Formula; Symmetry; System; lab value; Method; Result
rhombohedral InN2Sc; R-3m, rhombohedral; biaxially strained by +1% in the (0001) plane; -; DFT (LDA); calculated band gap 1.84 eV
Al2AsSb; P3m1; on the lattice of Ga2AsSb; -; DFT-PBEsol; "mean distance to the nearest neighbour 2.511 Å; mean distance from the Al site to its 4 nearest neighbours 2.554 Å"
Pd3AuSn2; P-3m1; -; -; DFT-PBEsol; volume 17.0 Å³ per atom
AsI3; R-3; at 2 GPa; AsI3 (R-3) at ambient pressure: volume 40.19 Å³/atom (diffraction); SevenNet-0+D3(BJ) (machine-learned potential); volume 33.5 Å³ per atom
orthorhombic Hf2NbSi4V; Pmmm, orthorhombic; -; -; DFT-PBE; "density 7.949 g/cm³; mean distance to the nearest neighbour 2.604 Å; lattice constant a 3.686 Å; lattice constant b 4.596 Å; lattice constant c 7.561 Å; mean distance from the Nb site to its 12 nearest neighbours 2.809 Å"
trigonal Cu2GaO4Sc; P-3m1, trigonal; -; -; DFT (r2SCAN); electron effective mass 0.50 electron masses
Ga2PAs; Pm; Pm order with 44% unlike pairs; -; DFT (LDA); volume 20.8 Å³ per atom
trigonal InN3Sc2; P-3m1, trigonal; -; -; DFT-PBE; "lattice constant a 3.255 Å; lattice constant c 7.870 Å; density 5.675 g/cm³; mean distance to the nearest neighbour 2.273 Å"